PET-OMAD-S (machine-learned potential) run on Rb4Si2GeCS2 [Cm], +1.6% uniaxial strain along [100] finished: volume = 27.4 Å³/atom
DFT-PBEsol run on SrSnP [P4/nmm, no. 129] finished: volume = 27.7 Å³/atom
r2SCAN+D3(BJ) run on 2H-stannic sulfide, -0.8% biaxial strain in the (0001) plane finished: volume = 22.8 Å³/atom
DFT (LDA) run on BaMgGe [P4/nmm, no. 129] finished: density of states within about 0.2 eV of the Fermi level = 0.121 states/eV per atom
WC run on Cd2Zn3S4Se [R3m, no. 160], at 1.5 GPa finished: hole mass (harmonic mean over directions) = 0.329 m_e
GFN1-xTB (tight binding) run on SnSi2 [C2/m, no. 12] finished: volume = 24.9 Å³/atom
DFT-PBEsol run on VCrF6, sheet (remark: doubtful) finished: largest spin moment on one atom = 2.843 μB
PBE+D3(BJ) run on CuBiH4 [Cmmm, no. 65], at 3 GPa finished: lattice constant a = 6.053 Å, density = 7.417 g/cm³, longest distance from H to its first shell of neighbours = 2.122 Å
DFT-PBEsol run on CsCu3S2 [C2/m] finished: volume = 18.8 Å³/atom
DFT-r2SCAN run on CaF2-type cobalt disilicide, +2.4% biaxial strain in the (001) plane, other dimensions held finished: lowest optical phonon at the zone centre (negative if imaginary) = 299.1 cm⁻¹
DFT-PBEsol run on Ga5BAs6 [Pmm2, no. 25] finished: electron effective mass = 0.07 m_e
DFT-r2SCAN run on Sr2PtTeO6 [C2/m, no. 12] finished: calculated smallest direct gap = 2.566 eV
PET-OMAD-S (machine-learned potential) run on B1 lead monoselenide, -2% biaxial strain in the (111) plane finished: lowest optical phonon at the zone centre (negative if imaginary) = 45.36 cm⁻¹
DFT-r2SCAN run on Hf2NbMoN4 [P3m1], -1.6% biaxial strain in the (0001) plane finished: density of states within about 0.2 eV of the Fermi level = 0.428 states/eV per atom
GFN1-xTB (tight binding) run on In4PAs2Sb [R3m, no. 160], +3% biaxial strain in the (0001) plane finished: volume = 30.0 Å³/atom
DFT-PBEsol run on Sc2InN3 [I4/mmm] finished: bulk modulus = 199 GPa
SCAN run on Sn5Ge7 [P3] finished: calculated band gap = 0.00 eV
DFT-r2SCAN run on NbZrSi2O8 [I-4m2, no. 119], +3% biaxial strain in the (110) plane finished: density of states within about 0.4 eV of the Fermi level = 0.230 states/eV per atom
WC run on TaNb3P4 [Cc], Cc order with 50% unlike pairs (remark: doubtful: it includes the strain energy of another functional's geometry) finished: formation energy = -1.08 eV/atom
DFT-PBEsol run on NaSi2N3 [Cmc2_1, no. 36] finished: longest distance from Na to its first shell of neighbours = 2.593 Å
DFT-PBEsol run on InGaP2 [P3m1] finished: density = 4.508 g/cm³, mean distance to the nearest neighbour = 2.406 Å, lattice constant a = 3.987 Å, lattice constant c = 6.594 Å, mean distance from the P site to its 4 nearest neighbours = 2.454 Å
B3PW91 run on WMoS4 [P-6m2, no. 187] finished: calculated smallest direct gap = 2.595 eV [experiment: WMoS4 (alloy, P63/mmc): smallest direct gap 1.92 eV (80 K, reflectance)]
Tersoff (force field) run on Ge3Si [P-3m1], +1.6% uniaxial strain along [0001] finished: volume = 22.2 Å³/atom
optB88-vdW run on Ca2FeSbO6 [P2_1/m, no. 11] (remark: not the ground state; doubtful) finished: density of states within about 0.4 eV of the Fermi level = 0.196 states/eV per atom, spin polarisation near the Fermi level = -47.82 %
r2SCAN+D4 run on Ag3AsSe3 [R3c, no. 161] finished: hole mass (harmonic mean over directions) = 0.512 m_e
DFT-r2SCAN run on RuPtGeSi [P2_1, no. 4] finished: volume = 14.0 Å³/atom
DFT-PBEsol run on Heusler FeCo2Si, +1% biaxial strain in the (001) plane finished: magnetic moment = 1.32 μB/atom [experiment: unstrained FeCo2Si (L2_1, Fm-3m): saturation moment per atom 1.477 μB (10.2 K)]
PBE+D3(BJ) run on HfVS4 [P-6m2, no. 187], spins alternating (0001) planes finished: lattice constant a = 3.341 Å, lattice constant c = 11.76 Å, density = 5.225 g/cm³, mean distance to the nearest neighbour = 2.456 Å
rev-vdW-DF2 run on MoSe2 (molybdenum(IV) selenide) [Pa-3, no. 205], at 1.5 GPa finished: lattice constant a = 6.225 Å, density = 6.990 g/cm³, mean distance to the nearest neighbour = 2.570 Å, mean distance from the Se site to its 3 nearest neighbours = 2.570 Å [experiment: MoSe2 (P63/mmc) at ambient pressure: density 6.9 g/cm³]
DFT-PBE run on In4PAs3 [Cmm2, no. 35], +3.6% biaxial strain in the (100) plane finished: energy relative to the unstrained cell = 22.10 meV/atom, mean in-plane stress, positive in tension = 3.340 GPa
DFT-PBEsol run on GeZrO4 [P2_1/c, no. 14] finished: electron effective mass = 0.49 m_e
DFT-PBEsol run on CsCl-type MgAu (remark: doubtful) finished: density = 10.64 g/cm³